Simulation summary

Compound & Space group & System & Method & Remark & Result & observed \\
\hline
MnPtNiIn & F-43m & - & revPBE & - & magnetic moment per atom 1.06 μB per atom & - \\
ordered CaSe0.5Te0.5 & P-6m2 & - & HSE06 & - & calculated minimum direct energy gap 2.795 eV & - \\
Sn3ZnO4 & Cmmm & - & PBEsol & - & E_form -0.92 eV/atom & - \\
Mg10TlCd & C2 & - & PET-MAD-S 1.6 (machine-learned potential) & - & E_form -0.03 eV/atom & - \\
GdRuNiSi2 & I-4m2 & +0.75% uniaxial strain along [001] & PBE & - & average DOS within approximately ±0.2 eV of the Fermi level 0.512 states/eV per atom; electron spin polarization in an energy window around EF 0.84 %; maximum site-projected spin moment 6.802 μ_B; E_strained − E_unstrained 0.445 meV/atom; longitudinal stress in uniaxial tension (+) or compression (−) 1.293 GPa & - \\
ordered Ge0.5Sn0.5SSe & - & nanosheet, -1.2% biaxial strain in its plane & HSE06 & - & electron affinity 5.24 eV & - \\
ordered In0.5Ga0.5P & Amm2 & - & PW91 & doubtful: it includes the strain energy of another functional's geometry & relative energy vs. Pmn21 ordering 7.504 meV/atom & - \\
D0c Pt3Al & - & - & MEAM (force field) & - & total energy with respect to the P4/mbm structure 0.00 meV/atom & - \\
Ge5HfN8 & R-3m & - & WC & - & calculated minimum direct energy gap 0.850 eV & - \\
PdPt2Ni & Pmmm & -2.4% uniaxial strain along [010] & PBE & - & magnetic moment per atom 0.42 μB per atom & - \\
CdZnTe2 & P3m1 & +0.75% biaxial strain in the (0001) plane & PBE & - & atomic volume 33.2 A^3/atom & - \\
InGaPSb & P3m1 & +0.8% biaxial strain in the (0001) plane & PBE & - & a 4.308 Å; c-axis length 7.142 Å; ρ_calc 4.880 g cm⁻³; average distance from each atom to its closest neighbor 2.604 Å; shortest P–neighbor distance in the first coordination shell 2.569 Å; maximum first-shell P–neighbour separation r_max 2.577 Å & - \\
Al3PAs2 & Cmc21 & -1.5% uniaxial strain along [010] & RPBE & - & average electron effective mass 0.32 m_0 & - \\
KNaZn2F6 & Fm-3m & -3% uniaxial strain along [001] & SevenNet-l3i5 (machine-learned potential) & - & atomic volume 13.5 A^3/atom & - \\
Fe3Cu5 & Pmm2 & - & EAM (force field) & - & K0 136 GPa & - \\
Pt & Fm-3m & - & LDA & - & stiffness matrix element C44 92.45 GPa; ν_VRH 0.393; polycrystalline P-wave velocity 4.326 km s⁻¹; transverse elastic wave velocity in the polycrystal 1.816 km s⁻¹; elastic Debye temperature θD 249.7 K & C44 = 76.5 GPa (single crystal, 300 K), Poisson's ratio = 0.38 (polycrystal, 295 K), longitudinal speed of sound = 3.96 km/s (polycrystal, 293 K), transverse speed of sound = 1.7 km/s, Debye temperature = 230 K (moderate-temperature value) \\